DFT results

At the PBEsol level, NbTiO₄ (I-4m2) (with the lattice vectors of HfNbO₄) shows a net magnetization of 0.12 Bohr magnetons per atom.
At the HSE06 level, Sn₂Rh₃Ba (P6/mmm) ((11-20) in-plane biaxial strain of -1%) shows an atomic volume of 20.6 Å³ per atom.
At the PBEsol level, HgBaKSb (P4/nmm) (remark: doubtful) shows an extinction coefficient at 589 nm of 3.360.
At the EAM (force field) level, AlNiCo (P3m1) shows an atomic volume of 12.6 Å³ per atom.
According to optB88-vdW, FeLa₃O₆ (Cmc2₁) (FM) (remark: doubtful: it includes the strain energy of another functional's geometry) has a ΔH_f of -3.27 eV atom⁻¹.
At the LDA level, HgCd₃S₂Se₂ (R3m) ((11-20) in-plane biaxial strain of +0.8%) (remark: doubtful: the gap is so narrow that the bands may be crossed or inverted) shows a computed minimum direct energy gap of 0.092 eV.
At the HSE06 level, CrCsSe₂ (R-3m) shows a largest atomic spin magnetic moment of 3.190 μB.
According to PBEsol, HfAu₂BaSe₄ (I222) has a direction-averaged hole mass m_h (harmonic mean) of 0.482 m_0, a G_H of 7.29 GPa, a Young's modulus E in the Hill approximation of 20.37 GPa, a Hill-averaged Poisson ratio of 0.397 and a longitudinal sound speed in the polycrystalline material of 2.340 km s⁻¹.
At the PBEsol level, Bi₂TiSb (Cmc2₁) (remark: without LO-TO splitting) shows an ω_max(Γ) of 200 cm^-1.
At the HSE06 level, Mg₄Hg₂S₃Se₃ (P3m1) shows an atomic volume of 25.5 Å³ per atom.
At the vdW-DF-cx level, platinum (Fm-3m) shows an atomic volume of 15.2 Å³ per atom. Experimentally, it has a volume of 15.08 Å³/atom (diffraction).
At the PET-OMat-S+D3(BJ) (machine-learned potential) level, tetraindium tritelluride (Pnnm) shows a ΔH_f of -0.27 eV atom⁻¹. As measured, it has a formation enthalpy of -235.5 kJ/mol (powder, 298.15 K, bomb calorimetry of the reaction with Te to InTe).
At the r2SCAN level, Al₅NiPtRu₃ (P4mm) (applied [001]–[100] shear of +3%) shows a density of states N(E) averaged over approximately E_F ± 0.2 eV of 0.378 states/eV per atom, a total energy per atom referenced to zero strain of 4.229 meV/atom and a shear stress of 3.441 GPa.
According to mBEEF, Ga₂CoMgSr (P4/mmm) (NM calculation) (remark: doubtful: the average over energy may be far from the value at the Fermi level itself, and can even change the other way) has a density of states N(E) averaged over approximately E_F ± 0.4 eV of 0.584 states/eV per atom.
At the PET-OMat-S (machine-learned potential) level, Nb4Re (I4/m) shows a G_H of 51.59 GPa, a Young's modulus E in the Hill approximation of 142.6 GPa, an elastic stiffness constant C11 of 269.9 GPa, an elastic stiffness constant C12 of 174.6 GPa, an elastic stiffness constant C13 of 153.5 GPa and an elastic stiffness constant C33 of 315.1 GPa.
At the r2SCAN level, ordered BeS₀.₅Se₀.₅ (I-42d) ((100) in-plane biaxial strain of -3%) shows an atomic volume of 15.2 Å³ per atom.
At the PBEsol level, delafossite AgScO₂ shows a computed minimum direct energy gap of 2.692 eV.
At the r2SCAN+D3(BJ) level, C₁₈H₁₂N₆NiS₄ (P-1) (pressurized to 2 GPa) (remark: without LO-TO splitting) shows an ω_max(Γ) of 3398 cm^-1.
At the r2SCAN level, SnSc₂MgO₆ (P-6m2) shows an atomic volume of 12.0 Å³ per atom.
According to HSE12, Ni2CuSe6 (C2/m) (+2% uniaxial strain along [010], other dimensions held) has a computed bandgap energy of 0.00 eV.
According to PBE+U, Mn₂Tl₁₄O₉ (P3) has a computed gap between occupied and unoccupied bands at the sampled k-points (may overestimate the band gap, reported as 0 below 0.1 eV) of 1.14 eV.
At the PBEsol level, AgGaS2 (R-3m) shows an average electron effective mass of 0.31 m_0.
At the PBEsol level, Ba2Rh2Zn (R-3m) (+1.6% biaxial strain in the (10-10) plane) shows a total energy per atom referenced to zero strain of 2.104 meV/atom and a half-trace of the in-plane stress tensor (compression negative) of 0.769 GPa.
According to SevenNet-0 (machine-learned potential), UNaK₂I₆ (Fm-3m) has a lowest zone-center optical phonon frequency (negative if imaginary) of -35.77 cm^-1.
At the HSEsol level, Pt2ZnIn2 (P-3m1) (at 8 GPa) shows an elastic stiffness constant C33 of 334.7 GPa, an elastic stiffness constant C44 of 74.64 GPa, a Hill-averaged Poisson ratio of 0.346, a longitudinal sound speed in the polycrystalline material of 4.503 km s⁻¹, a v_t (polycrystal) of 2.183 km s⁻¹ and a Θ_D (elastic) of 282.9 K.
At the r2SCAN level, Ga₄Ta₂Sc (I4/mmm) ((001) in-plane biaxial strain of -0.75%) shows a density of states N(E) averaged over approximately E_F ± 0.2 eV of 0.348 states/eV per atom, a total energy per atom referenced to zero strain of 1.781 meV/atom and a half-trace of the in-plane stress tensor (compression negative) of -2.256 GPa.
According to HSE06, CuCs₂BrCl₆ (I4/mmm) (applied [001]–[100] shear of +4.5%) has an average electron effective mass of 0.65 m_0.
At the LDA level, SnIn₂Ag₂Sb (R3m) shows a ΔH_f of 0.04 eV atom⁻¹.
At the LAK level, In₂Sc₂YN₅ (Imm2) shows a computed bandgap energy of 1.82 eV.
At the PBEsol level, ordered In₀.₆Ga₀.₄As (C2) ((100) in-plane biaxial strain of +2.4%) shows a total energy per atom referenced to zero strain of 8.088 meV/atom and a half-trace of the in-plane stress tensor (compression negative) of 2.149 GPa.
According to optB88-vdW, Co₄Nb₃TaP₄ (Pm) (pressurized to 9 GPa) has a computed bandgap energy of 0.00 eV.
According to PBEsol, HfSiO4 (Cmmm) (+2.4% biaxial strain in the (010) plane) has a direction-averaged hole mass m_h (harmonic mean) of 1.632 m_0 and a half-trace of the in-plane stress tensor (compression negative) of 16.46 GPa.